Computed values

crystal & symmetry & system & functional & remark & theoretical bandgap [eV] & lab value \\
\hline
C7H4Br2O & P21/m & +1.5% biaxial strain in the (010) plane & DD-RSH-CAM & - & 4.15 & - \\
As2CdCoMgO8 & P1 & +1.6% biaxial strain in the (001) plane & AM05 & doubtful: the gap is so narrow that the bands may be crossed or inverted & 0.07 & - \\
ordered Rb0.5K0.5ClF6 & R-3 & -2% biaxial strain in the (11-20) plane & HSE & - & 4.60 & - \\
Ca2ZnNSb & P21/m & - & vdW-DF3-opt1 & - & 0.22 & - \\
ordered Cd0.125Zn0.875O & P3m1 & - & r2SCAN-L & - & 0.39 & - \\
IrNi2Ta & P4/mmm & - & AM05 & - & 0.00 & - \\
ordered In0.75Ga0.25Te0.25Se0.75 & R3m & -1.6% uniaxial strain along [11-20] & rev-vdW-DF2 & doubtful: the gap is so narrow that the bands may be crossed or inverted & 0.02 & - \\
Cs4RbCuSb2 & R-3m & +2% uniaxial strain along [1-100] & B3LYP & - & 1.53 & - \\
AlCoInRh & F-43m & - & HSE & - & 0.00 & - \\
stannic oxide & P6222 & - & GW (G0W0@r2SCAN) & - & 4.56 & SnO2 (rutile, P42/mnm): band gap = 3.7 eV \\
orthorhombic potassium aluminate & - & +0.8% biaxial strain in the (001) plane & GGA-PBEsol & - & 4.08 & - \\
tetragonal barium titanium oxide & - & - & HSE12s & - & 3.61 & band gap = 3.2 eV \\